First-principles data

crystal	symmetry	system	experiment	functional	remark	result
ScCu2NiB	P4/mmm, No. 123	-	-	r2SCAN	-	formation energy per atom -0.18 eV atom⁻¹
Pd2In3	P-3m1, No. 164	uniaxial [11-20] strain of +1%	-	PBEsol	-	average DOS within approximately ±0.2 eV of the Fermi level 0.299 states/eV per atom; E_strain 0.613 meV atom⁻¹; σ (uniaxial, tension positive) 0.924 GPa
Ru2Al	P-3m1, No. 164	-	-	HSE06	not the ground state	atomic volume 13.5 A^3/atom
YHf2N3	P-3m1, No. 164	ε = +2% along [0001], all other strain components zero	-	PBEsol	-	average DOS within approximately ±0.2 eV of the Fermi level 0.257 states/eV per atom; E_strain 6.555 meV atom⁻¹; σ (uniaxial, tension positive) 8.415 GPa
cubic SrHfO3	Pm-3m	at 10 GPa	-	PBEsol	-	average electronic part of the relative permittivity 4.481; n_∞ (orientational average) 2.117; extraordinary minus ordinary refractive index 0.000
Pb3SnSeTe3	P4/mmm, No. 123	+2% biaxial strain parallel to (001)	-	GFN1-xTB (tight binding)	-	lowest Γ-point phonon frequency excluding acoustic modes (imaginary reported as negative) -103.7 cm-1
4H-SiC	-	(10-10) biaxial strain, ε_∥ = +3%, ε_⊥ = 0	-	PBEsol	-	E_strain 31.04 meV atom⁻¹; half-trace of the in-plane stress tensor (compression negative) 15.37 GPa
Ta5Au	P2/m, No. 10	-	-	PBEsol	-	average DOS within approximately ±0.4 eV of the Fermi level 0.912 states/eV per atom
CuZn3	I4/mmm, No. 139	-	-	HSE03+SOC	-	atomic volume 13.8 A^3/atom
Zn2CdO3	Immm, No. 71	-	-	AM05	-	calculated E_g^dir 0.752 eV
TiNBr	R-3m, No. 166	-	TiNBr (Pmmn): volume 18.26 Å³/atom (diffraction)	r2SCAN+rVV10	-	atomic volume 16.2 A^3/atom
LiSb3O4Cl2	Amm2, No. 38	+1% biaxial strain parallel to (100)	-	HSE06	-	calculated E_gap 2.93 eV
CaSiO3	P2_12_12_1, No. 19	-	CaSiO3 (phase not stated): refractive index 1.63 (powder)	r2SCAN	-	lowest Γ-point phonon frequency excluding acoustic modes (imaginary reported as negative) 67.69 cm-1; average electronic part of the relative permittivity 2.700; n_∞ (orientational average) 1.643
In4GaP2Sb3	R3m	+1% biaxial strain in the (0001) plane	-	SevenNet-l3i5+D3(BJ) (machine-learned potential)	-	E_strain 1.497 meV atom⁻¹; half-trace of the in-plane stress tensor (compression negative) 0.794 GPa
chalcopyrite-type ZnGeP2	-	+1% biaxial strain parallel to (110)	-	vdW-DF2	-	E_strain 1.785 meV atom⁻¹; half-trace of the in-plane stress tensor (compression negative) 1.321 GPa
ordered Mg0.25Cd0.5Zn0.25S	Pm, No. 6	-	-	OFR2	-	average electron effective mass 0.19 m0